With HSE06 hybrid DFT, we obtain for Cu2Al [Cmmm, orthorhombic] (remark: doubtful: it relaxed to a cell whose proportions differ from the given one's by over 8%) a calculated Eg of 0.0 eV.
With RS-DDH, we obtain for InTaO4 [Cmmm] a calculated Eg of 4.6 eV.
With HSE06 hybrid DFT, we obtain for Cd3Zn4Te7 [R3m] a calculated Eg of 1.7 eV.
Calculations on NbAuB [P-62m, hexagonal] (lattice parameters set to NbNiB values) with PBEsol+DMFT yield a calculated Eg of 0.0 eV.
With r2SCANh, we obtain for MgZnO2 [Pmmn, orthorhombic] a calculated Eg of 4.0 eV. As measured, MgZnO2 (alloy, P63mc) has a band gap of 4.5 eV (film).
With HSE06 hybrid DFT, we obtain for T′-phase lanthanum copper oxide (+1% equibiaxial strain in (110)) a calculated Eg of 0.0 eV.
Calculations on Si3GeS4 [Cm] with r2SCAN+D3(BJ) yield a calculated Eg of 0.2 eV.
Calculations on Sc2MoAl2Ga [C2/m, monoclinic] (strained +5.4% in shear between [010] and [100]) with r2SCAN+SOC yield a calculated Eg of 0.0 eV.
Calculations on 3R-molybdenum(IV) telluride with r2SCAN+rVV10+SOC yield a calculated Eg of 0.9 eV. When MoTe2 (P63/mmc) is measured, the band gap is 1.0 eV (indirect, bulk).
With M06-SX, we obtain for CuZnBi [F-43m, cubic] (lattice parameters set to CuSnBi values) a calculated Eg of 0.0 eV.
Calculations on greenockite (cadmium(II) sulfide) (uniaxial [1-100] strain of -0.75%) with HISS+SOC yield a calculated Eg of 2.7 eV. Experimentally, unstrained CdS (P63mc) has a band gap of 2.4 eV (bulk).
With AM05, we obtain for Fe3GaSi2 [P6/mmm, hexagonal] (-1.6% equibiaxial strain in (0001)) a calculated Eg of 0.0 eV.